{"formula": "In2CdSiO6", "sg": "R-3, #148", "xc": "GW (G0W0@PBEsol)", "computed E_gap [eV]": 2.57}
{"formula": "AlCuPd2", "sg": "I4/mmm, #139", "xc": "r2SCAN meta-GGA", "electronic DOS in a window of about ±0.2 eV centered on the Fermi energy [states/eV per atom]": 0.231, "mean Fermi speed [10⁵ m/s]": 10.33, "isotropically averaged Drude plasma energy [eV]": 7.140, "bare in-plane plasma frequency ω_p,ab [eV]": 6.093, "Drude plasma energy ħω_p along the c axis [eV]": 8.871, "orientationally averaged ρλ figure of merit [10⁻¹⁶ Ω m²]": 10.50}
{"formula": "ZnPd2MgLa", "sg": "I-4m2, #119", "xc": "GGA-PBEsol", "B_0 [GPa]": 87}
{"formula": "TiAg3", "sg": "P63/mmc", "xc": "PBEsol+SOC", "net magnetization [μ_B/atom]": 0.23}
{"formula": "C15 Cr2Nb", "case": "uniaxially strained by -1.6% along [001]", "xc": "GGA-PBEsol", "atomic volume [Å³/atom]": 13.5, "experimental value": "unstrained Cr2Nb (Fd-3m): volume 14.13 Å³/atom (diffraction)"}
{"formula": "Cu4BaAs2", "sg": "Cmmm, #65", "case": "+2.4% (100) biaxial strain, out-of-plane dimension fixed", "xc": "HSE06 hybrid DFT", "remark": "doubtful", "total energy per atom referenced to zero strain [meV atom⁻¹]": 9.860}
{"formula": "BaAu2SiSe4", "sg": "I222", "xc": "GGA-PBEsol", "transverse wave speed c_T in a polycrystalline solid [km s⁻¹]": 1.183, "Debye characteristic temperature from elastic data [K]": 133.4}
{"formula": "GaRuSr", "sg": "P4/nmm, #129", "xc": "MACE-MPA-0 (machine-learned potential)", "Voigt–Reuss–Hill shear modulus [GPa]": 20.26, "Hill Young's modulus E_H [GPa]": 47.42, "C11 [GPa]": 91.33, "C12 [GPa]": 21.34, "C13 [GPa]": 13.30, "C33 [GPa]": 15.40}
{"formula": "Ag4Mg2Sr5Ba", "sg": "I4/mmm, #139", "xc": "GGA-PBEsol", "unit-cell edge length a [Å]": 5.552, "c-axis length [Å]": 24.23, "volumetric mass density [g/cm^3]": 4.693, "mean nearest-neighbour (NN) spacing [Å]": 3.367}
{"formula": "AlCuPt2", "sg": "Cmmm, #65", "xc": "GGA-PBEsol", "atomic volume [Å³/atom]": 13.7}
{"formula": "Al2SrC2", "sg": "P-3m1, #164", "xc": "r2SCAN+D3(BJ)", "computed lowest direct bandgap [eV]": 1.733}
{"formula": "Zr2Hf2Se5Te3", "sg": "Pm, #6", "xc": "r2SCAN+D3(BJ)", "heat of formation [eV/atom]": -1.35}